Computed values

formula & space group & theory & volume per atom [A^3/atom] & experimental value \\
\hline
Li$_{3}$Ho$_{2}$BiSe$_{6}$ & No. 12 & DFT (r2SCAN) & 23.4 & - \\
PON$_{3}$F$_{2}$ & No. 2 & r2SCAN+rVV10 & 13.3 & - \\
Ba$_{2}$LaSnS$_{5}$ & No. 36 & r2SCAN+rVV10 & 28.1 & - \\
RbNaCd$_{3}$O$_{4}$ & No. 8 & DFT (r2SCAN) & 17.0 & - \\
Na$_{3}$La$_{2}$YS$_{6}$ & No. 12 & DFT (r2SCAN) & 24.6 & - \\
CsSr$_{2}$Br$_{5}$ & No. 71 & r2SCAN+rVV10 & 35.5 & - \\
Au4Ga2Sn & R-3m & DFT (r2SCAN) & 20.4 & - \\
beta-tantalum hemihydride & No. 21 & DFT (r2SCAN) & 12.9 & - \\
Mg$_{2}$InVO$_{6}$ & No. 146 & DFT (r2SCAN) & 10.6 & - \\
Li2Co3MnO8 & C2/m & r2SCAN+U & 9.2 & - \\
ScIr2O6 & P-31m & DFT (r2SCAN) & 11.3 & - \\
BaCu$_{2}$(PO$_{4}$)$_{2}$·H$_{2}$O & No. 19 & DFT (r2SCAN) & 11.5 & volume = 11.44 Å³/atom (293 K, diffraction) \\
TiMnGe & No. 189 & DFT (r2SCAN) & 15.2 & - \\
Ni$_{2}$CoS$_{4}$ & No. 74 & DFT (r2SCAN) & 14.6 & - \\
RbNpS$_{3}$ & No. 221 & r2SCAN+rVV10 & 27.6 & - \\
BaYAu$_{2}$Sb$_{2}$ & No. 164 & r2SCAN+rVV10 & 27.2 & - \\